According to SevenNet-0 (machine-learned potential), In3BN4 in Pm has a lowest zone-centre optic mode frequency (negative when imaginary) of -441.5 cm-1.
According to PBE+D3(BJ), ReSTe in R3m (P = 2 GPa) has a density of states within about 0.2 eV of the Fermi energy of 0.711 states/eV per atom and a mean carrier speed at the Fermi energy of 3.409 10⁵ m/s.
At the PBE+U level, GdFe$_6$Sn$_6$ in P6/mmm shows a net spin moment of 0.45 μB per atom.
According to DFT-PBE, a two-dimensional (2D) nanosheet of BiSbSe$_3$ has a theoretical smallest valence-to-conduction band gap at the same k-point of 0.898 eV.
At the DFT-PBEsol level, ScAsO$_4$ in I$\bar{4}$ (remark: doubtful) shows a conduction-band effective mass of 1.91 m0.
According to PET-MAD-S 1.6 (machine-learned potential), Ag$_2$CuSn in P2$_1$/m (+3% (001) biaxial strain) has a strain energy of 5.445 meV atom⁻¹ and an average in-plane normal stress (+ tensile, − compressive) of 1.688 GPa.
At the PBE+D3(BJ) level, Cu in Fm-3m shows a shear sound speed (polycrystalline) of 2.578 km s⁻¹ and a Θ$_D$ (elastic) of 383.4 K. Measurements on it find a transverse speed of sound of 2260 m/s (mean value) and a Debye temperature of 343 K (fcc).
At the DFT-PBEsol level, SnSiGe$_2$ in R3m (+0.5% (10$\bar{1}$0) biaxial strain) shows a theoretical bandgap energy of 0.00 eV.
At the DFT (LDA) level, HgI in P6$_3$mc (remark: doubtful: it relaxed to a cell whose proportions differ from the given one's by over 8%) shows an average volume per atom of 32.5 Å^3/atom. When HgI (I4/mmm) is measured, the volume is 34.92 Å³/atom (150 K, diffraction).
According to DFT-HSE06, Sr$_2$NiTeO$_6$ in I4/m (remark: not the ground state) has a net spin moment of 0.20 μB per atom.
According to DFT-PBEsol, TaW$_2$Mo$_3$ in Pm (+1.5% strain applied along the [100] axis) has a distance from Mo to its farthest first-shell neighbor of 3.225 Å and an average transverse strain of -0.469 %.
According to rVV10, GeSb$_2$SeTe$_3$ in R3m (-0.5% (0001) biaxial strain) has a strain energy of 0.349 meV atom⁻¹ and an average in-plane normal stress (+ tensile, − compressive) of -0.354 GPa.
According to PBE+D4, Mg$_3$ZnO$_4$ in P4/mmm has a ΔE relative to R$\bar{3}$m of -0.42 meV atom⁻¹.
According to DFT-PBE, VW$_4$C$_5$ in P$\bar{6}$m2 has a theoretical bandgap energy of 0.00 eV.
At the MACE-MPA-0 (machine-learned potential) level, ScTaNO in P-6m2 shows an incompressibility of 264 GPa.
At the DFT-PBE level, Ni$_2$CuSn in Ama2 shows a density of states within about 0.2 eV of the Fermi energy of 0.580 states/eV per atom.